Simulation summary

## orthorhombic NiRuSi2 (Pmn2_1, #31)
LDA results
atomic volume: 12.5 Å^3/atom

## Pb2SnTiO6 (P4/mmm), at 9 GPa
PBEsol results
atomic volume: 12.2 Å^3/atom

## cubic BaZrO3 (Pm-3m), +1.2% uniaxial strain along [111]
PBEsol results
atomic volume: 14.8 Å^3/atom
observed: unstrained BaZrO3 (Pm-3m): volume 14.73 Å³/atom (diffraction)

## SnGeSb2Te5 (Cm)
LDA results
atomic volume: 30.8 Å^3/atom

## GeSSe, freestanding sheet, cell parameters taken from SnSSe
LDA results
remark: doubtful: the gap is so narrow that the bands may be inverted
harmonic mean of the directional hole effective masses: 0.426 m_0

## rhombohedral MnS3Sn (R3m, #160)
r²SCAN+rVV10 results
density of electronic states g(E) within roughly 0.2 eV on either side of the Fermi level: 0.273 states/eV per atom
spin polarisation of the electronic states near the Fermi level: 71.86 %
maximum local spin moment: 3.454 μ_B

## tetragonal Co2Fe3Mn (P4/mmm, #123)
RPBE results
remark: doubtful: it includes the strain energy of another functional's geometry
ΔEf: 0.01 eV atom⁻¹

## monoclinic O7Sc2Si2 (C2/m, #12), cell parameters taken from Er2Si2O7
HSE06 results
calculated min. direct gap: 5.973 eV

## TiCrAlC (P3m1), at 6 GPa
PBEsol results
atomic volume: 11.7 Å^3/atom

## trigonal CaCd2Sb2 (P-3m1, #164)
PET-OMAD-S (machine-learned potential) results
remark: without LO-TO splitting
highest optical phonon frequency at Γ: 166 cm⁻¹

## A15 IrNb3
PBEsol results
density of electronic states g(E) within roughly 0.2 eV on either side of the Fermi level: 0.682 states/eV per atom

## rhombohedral Bi2FeLaO6 (R3, #146), at a pressure of 15 GPa
r2SCAN results
remark: doubtful
average electron effective mass: 4.26 m_0

## CdTe (P6222)
PBEsol results
remark: without LO-TO splitting
highest optical phonon frequency at Γ: 170 cm⁻¹
observed: CdTe (F-43m): highest zone-centre phonon 141 cm⁻¹ (Raman scattering)

## hexagonal CoCu5Ni4 (P-6m2, #187)
PBE results
density of electronic states g(E) within roughly 0.2 eV on either side of the Fermi level: 0.888 states/eV per atom
spin polarisation of the electronic states near the Fermi level: -24.47 %
maximum local spin moment: 1.647 μ_B

## monoclinic Cu3In2O6Sc (C2/m, #12), under biaxial strain of +2.4% in the (001) plane, other dimensions fixed
MACE-MPA-0 (machine-learned potential) results
strain energy per atom: 10.49 meV atom⁻¹
average in-plane stress (tensile positive): 4.790 GPa

## trigonal CTaW (P3m1, #156)
PBE results
calculated energy gap: 0.00 eV

## rock-salt AgCl (Fm-3m)
SCAN results
calculated energy gap: 1.34 eV
observed: band gap 3.25 eV

## hexagonal C5NbTa4 (P-6m2, #187)
PET-MAD-S 1.6 (machine-learned potential) results
compression modulus: 223 GPa

## tetragonal Ge3Si2Sn (I-4m2, #119), +3% (001) biaxial strain
PBEsol results
atomic volume: 24.2 Å^3/atom

## hexagonal BiCu3P (P-6m2, #187)
PBEsol results
density of electronic states g(E) within roughly 0.2 eV on either side of the Fermi level: 0.511 states/eV per atom

## LiRhPdBi (F-43m)
PET-OMAD-S (machine-learned potential) results
remark: without LO-TO splitting
highest optical phonon frequency at Γ: 338 cm⁻¹

## HfSnSe4 (P2/m)
PBE+D3(BJ) results
atomic volume: 25.2 Å^3/atom

## cubic CdCuEuPd (F-43m, #216)
PBEsol results
ΔEf: -0.28 eV atom⁻¹

## LaScBr4Cl2 (Pm), +1.5% uniaxial strain along [001], other dimensions held
r2SCAN results
strain energy per atom: 0.225 meV atom⁻¹
uniaxial stress (tension positive): 0.143 GPa